Calculated properties

r2SCAN+D3(BJ) gives ZnSc2SiO6 (I4/m) a lowest zone-center optical phonon frequency (negative if imaginary) of -301.6 cm^-1.
DFT (LDA) gives HfSnSe4 (P-3m1) a volume per atom of 24.0 Å³/atom.
PBE0 predicts that HfO2 (Pnma) has a calculated lowest direct bandgap of 6.825 eV. Experiment gives HfO2 (monoclinic, P21/c) a smallest direct gap of 5.61 eV (powder, 300 K, diffuse reflectance).
HSE06@PBE predicts that Cd2Sn3O8 (C2/m) (at the lattice parameters of Zn2Sn3O8) has a calculated E_g of 3.09 eV.